At the MS2 level, Ge1 Mn2 (P63/mmc, #194) (+2.25% biaxial strain in the (0001) plane, other dimensions held) shows a density of states within about 0.2 eV of the Fermi level of 0.538 states/eV per atom, a spin polarisation near the Fermi level of -24.49 % and a largest spin moment on one atom of 2.886 μB.
According to PBEsol, Co5Pd2 (Immm) (spins alternating (110) planes) has a density of states within about 0.4 eV of the Fermi level of 1.901 states/eV per atom and a largest spin moment on one atom of 1.392 μB.
At the PET-OMat-S+D3(BJ) (machine-learned potential) level, PtS2Cl6 (P-1) (at 1 GPa) shows a volume of 23.5 Å³ per atom.
According to PET-OMat-S (machine-learned potential), In4Pd2GaAl (P-6m2) has an elastic constant C11 of 74.39 GPa, an elastic constant C12 of 84.26 GPa, an elastic constant C13 of 47.16 GPa, an elastic constant C33 of 70.07 GPa and an elastic constant C44 of -0.82 GPa.
At the HSE06+D3(BJ) level, C12H32N2Se9 (C2, #5) shows an electron effective mass of 3.84 electron masses.
According to PBEsol, alpha-NbPd3 (+2.4% biaxial strain in the (001) plane) has a volume of 15.3 Å³ per atom. Experiment gives unstrained NbPd3 (I4/mmm) a volume of 15.01 Å³/atom (diffraction).
According to HSE06, Ir1 Mo1 Ni1 (P21/m, #11) has a density of states within about 0.2 eV of the Fermi level of 0.551 states/eV per atom, a shear modulus (Hill average) of 118.2 GPa, a Young's modulus (Hill average) of 313.9 GPa, a Poisson's ratio (Hill average) of 0.328, a longitudinal speed of sound in a polycrystal of 5.638 km/s and a transverse speed of sound in a polycrystal of 2.851 km/s.
According to PBEsol, Mo1 N1 Ta1 (P4/nmm, #129) (at 3 GPa) has a calculated band gap of 0.00 eV.
At the WC level, Ba2 Ni1 Pt1 S6 (P3m1, #156) shows a density of states within about 0.2 eV of the Fermi level of 0.116 states/eV per atom.
According to PET-OMAD-S (machine-learned potential), Cd2 Ga1 Zr1 (I4/mmm, #139) has a lowest optical phonon at the zone centre (negative if imaginary) of 60.31 cm⁻¹.
According to rSCAN, fluorite-type plumbic oxide (at 1.5 GPa) has a density of states within about 0.2 eV of the Fermi level of 0.240 states/eV per atom and a mean Fermi velocity of 2.135 10⁵ m/s.
At the PET-OMat-S (machine-learned potential) level, Nb4Mn3Fe (Pmmm) (+1.6% biaxial strain in the (010) plane) shows an energy relative to the unstrained cell of 6.333 meV/atom and a mean in-plane stress, positive in tension of 4.310 GPa.
At the LDA level, cadmium orthogermanate (Cd2GeO4) (Pbam, #55) shows an electron effective mass of 0.14 electron masses. Measurements on Cd2GeO4 (amorphous) find an electron mass of 0.33 m_e.
According to PBEsol, Cu9NTe3 (Pm-3m) has a bulk modulus of 102 GPa.
According to r²SCAN, Mg3 Se2 Sn3 Te4 (C2/m, #12) has a formation energy of -0.67 eV per atom.
According to r²SCAN, ordered Mg0.25Zn0.75O (Pmc21, #26) has a longest distance from O to its first shell of neighbours of 1.988 Å.